- PdV₅ (space group Cmmm, orthorhombic): PET-OMAD-S (machine-learned potential) (remark: without LO-TO splitting) highest zone-center phonon frequency 280 cm⁻¹
- Cs₂GeCl₂I₂ (space group I4/mmm, tetragonal): DFT (PBEsol) lowest optical phonon at the zone centre (negative if imaginary) -113.8 cm⁻¹
- Hg2Cd3S4Se (space group R3m), +2% biaxial strain in the (0001) plane: r2SCAN meta-GGA lowest optical phonon at the zone centre (negative if imaginary) 20.17 cm⁻¹
- HfIr2Zn (space group Fm-3m): SCAN volume 15.0 Å³ per atom
- ScFBrI (space group R3m, rhombohedral): BEEF-vdW formation energy -2.30 eV per atom
- Zr₄CO (space group P2/m, monoclinic): MACE-MPA-0 (machine-learned potential) (remark: without LO-TO splitting) highest zone-center phonon frequency 495 cm⁻¹
- Ga₅InAs₆ (space group P31m, trigonal): PET-OMat-S (machine-learned potential) longitudinal speed of sound in a polycrystal 4.438 km/s, transverse speed of sound in a polycrystal 2.575 km/s, elastic Debye temperature 291.9 K
- Cu₂AgMg (space group I4̄m2, tetragonal): r2SCAN meta-GGA density of states within about 0.2 eV of the Fermi level 0.285 states/eV per atom, mean Fermi velocity 11.92 10⁵ m/s, Drude plasma energy (mean over directions) 8.682 eV, Drude plasma energy (in the basal plane) 8.551 eV, Drude plasma energy (along c) 8.939 eV, resistivity times mean free path, ρλ (mean over directions) 7.948 10⁻¹⁶ Ω m²
- ZnHg₂PbS₄ (space group Pmm2, orthorhombic): r2SCAN meta-GGA volume 25.9 Å³ per atom
- RbB₂NbO₆ (space group R3̄, rhombohedral): HSE06 hybrid DFT calculated band gap 3.81 eV
- AlSb (space group F4̄3m, cubic), -3.6% biaxial strain in the (001) plane, other dimensions held: DFT (PBEsol) calculated smallest direct gap 1.953 eV [lab value: unstrained AlSb (zincblende, F-43m): smallest direct gap 2.2 eV (300 K)]
- MgGeO₃ (space group P2₁/m, monoclinic): PET-OMat-S+D3(BJ) (machine-learned potential) (remark: without LO-TO splitting) highest zone-center phonon frequency 836 cm⁻¹ [lab value: MgGeO3 (R-3): highest zone-centre phonon 722 cm⁻¹ (powder, Raman and infrared spectroscopy)]
- VMoS₂Se₂ (space group P3m1, trigonal), at 1 GPa: rVV10 lowest optical phonon at the zone centre (negative if imaginary) 28.94 cm⁻¹
- AlGa₅PN₅ (space group P3m1, trigonal): PET-OMat-S (machine-learned potential) shear modulus (Hill average) 83.28 GPa, Young's modulus (Hill average) 208.8 GPa, elastic constant C11 249.0 GPa, elastic constant C12 85.90 GPa, elastic constant C13 75.67 GPa, elastic constant C33 301.9 GPa
- Al₉WNbHf (space group Fmm2, orthorhombic): r2SCAN meta-GGA formation energy -0.36 eV per atom
- In₂Sc₂Se₅S (space group Cm, monoclinic): rVV10 volume 26.9 Å³ per atom